Simulation summary

crystal & symmetry & case & theory & remark & result & observed \\
\hline
Au2Pb2BiSb & P-4m2 & - & SCAN+rVV10 & doubtful & DOS within ~0.4 eV of E$_F$ 0.307 states/eV per atom & - \\
CdZnSi$_2$Sb$_3$P & #1 & - & LDA & - & cell volume per atom 25.4 Å^3/atom & - \\
Al2AsSb & P4/nmm & - & GGA-PBEsol & - & softest optical mode frequency at q = 0 (negative if unstable) 48.77 1/cm & - \\
Mg$_4$LaY & #216 & -4.5% biaxial strain in the (110) plane & GGA-PBEsol & - & DOS within ~0.2 eV of E$_F$ 0.978 states/eV per atom; strain-induced change in total energy 27.29 meV atom⁻¹; half-trace of the in-plane stress tensor (compression negative) -3.902 GPa & - \\
cubic BaF$_2$ & - & started as fluorite & PET-OMAD-S (machine-learned potential) & - & cell volume per atom 19.4 Å^3/atom & volume = 19.86 Å³/atom (diffraction) \\
LaBiAl2O6 & R3 & +1% biaxial strain in the (0001) plane & GGA-PBEsol & - & cell volume per atom 11.0 Å^3/atom & - \\
BaAgSiGe2 & I4mm & - & r²SCAN & - & DOS within ~0.2 eV of E$_F$ 0.219 states/eV per atom; Drude ħω_p (rms average over x, y and z) 4.974 eV; ab-plane unscreened plasma frequency 5.894 eV; directionally averaged resistivity–mean free path product 20.50 10⁻¹⁶ Ω m²; in-plane ρλ product 15.20 10⁻¹⁶ Ω m² & - \\
InGa5Bi6 & P3m1 & -1% biaxial strain in the (0001) plane & GGA-PBEsol & - & calculated E$_g$ 0.00 eV & - \\
ScAlN2 & R-3m & - & LDA & - & calculated E$_g$^dir 2.420 eV & - \\
SrMn2Sb2 & P-3m1 & +1% biaxial strain in the (0001) plane & SevenNet-l3i5 (machine-learned potential) & not the ground state & softest optical mode frequency at q = 0 (negative if unstable) 47.22 1/cm & - \\
RbNaGa$_2$Si$_2$ & #99 & on the lattice of RbNaAl2Si2 & HSE12s & - & calculated E$_g$ 0.00 eV & - \\
NiO$_2$ & #186 & - & r2SCAN+D3(BJ) & without LO-TO splitting & maximum zone-center phonon frequency (no LO-TO splitting) 694 1/cm & - \\
Nb3Sc2Zn & P4/mmm & - & HSE06 & - & calculated E$_g$ 0.00 eV & - \\
Mo & - & +1.6% biaxial strain in the (110) plane, other dimensions held & r²SCAN & - & dimensionless electron–phonon coupling λ$_{el}$-ph 0.441; electron mean free path λ (300 K) 12.23 nm & Mo (bcc, Im-3m): electron–phonon coupling constant = 0.41 (by McMillan's formula, Coulomb pseudopotential taken as 0.13) \\
WO$_2$Cl$_2$ & #26 & - & SCAN+rVV10 & - & E$_{form}$ -1.76 eV/atom & WO2Cl2 (phase not stated): formation enthalpy = -780 kJ/mol (298 K) \\
Y$_4$Zr & #87 & - & r2SCAN+D3(BJ)+SOC & - & cell volume per atom 29.9 Å^3/atom & - \\
Ga2Sc2AlN5 & R3m & at 3 GPa & HSE06 & - & calculated E$_g$^dir 2.554 eV & - \\
Ba$_2$LaTaO$_6$ & #148 & -2% biaxial strain in the (0001) plane & r²SCAN & - & static dielectric constant κ 56.2 & unstrained Ba(La0.5Ta0.5)O3 (alloy): static permittivity = 37 (ceramic, microwave frequency) \\
Pb3MgSe4 & P4/mmm & - & HSE06 & - & electron effective mass 0.15 m0 & - \\
Pb$_3$Sn$_3$Se$_2$Te$_4$ & #12 & -3% biaxial strain in the (010) plane & SevenNet-0 (machine-learned potential) & - & cell volume per atom 31.2 Å^3/atom & - \\
Hf$_2$PtS$_6$ & #164 & +1% uniaxial strain along [11-20] & r2SCAN+D3(BJ) & - & cell volume per atom 21.2 Å^3/atom & - \\
YCo$_2$SiP & #107 & - & r²SCAN & - & cell volume per atom 14.1 Å^3/atom & - \\
SnHg3S4 & P-43m & - & r²SCAN & - & softest optical mode frequency at q = 0 (negative if unstable) 14.33 1/cm & - \\
ScTaO$_4$ & #36 & - & SevenNet-l3i5 (machine-learned potential) & - & cell volume per atom 13.1 Å^3/atom & - \\
Ag2SiSe3 & P21/c & - & GGA-PBEsol & without LO-TO splitting & maximum zone-center phonon frequency (no LO-TO splitting) 446 1/cm & - \\
Mo4S5Se3 & Cm & - & r2SCAN+D3(BJ) & - & a 25.87 angstrom; unit-cell parameter b 3.218 angstrom; unit-cell edge length c 5.564 angstrom; ρ$_{calc}$ 5.723 g cm⁻³; average nearest-neighbor distance ⟨d$_{NN}$⟩ 2.429 angstrom; lattice parameter β (conventional cell) 101.8 degrees & - \\
NaFeO$_6$Br & #149 & on the lattice of NaFeO6I & GW (G₀W₀@r2SCAN) & - & calculated E$_g$ 1.50 eV & - \\
Hf$_3$SiO$_8$ & #215 & - & r²SCAN & - & cell volume per atom 10.4 Å^3/atom & - \\
Cs2SrCdCl6 & Fm-3m & +0.8% biaxial strain in the (110) plane & r²SCAN & without LO-TO splitting & maximum zone-center phonon frequency (no LO-TO splitting) 279 1/cm & - \\
AgCr$_2$BiF$_8$ & #97 & - & PBEsol+DMFT & - & calculated E$_g$ 3.52 eV & - \\
HfTaAl$_2$ & #65 & - & SCAN & - & E$_{form}$ -0.32 eV/atom & - \\
HfTi$_2$Fe$_3$Al$_6$ & #44 & - & MACE-MPA-0 (machine-learned potential) & - & cell volume per atom 14.1 Å^3/atom & - \\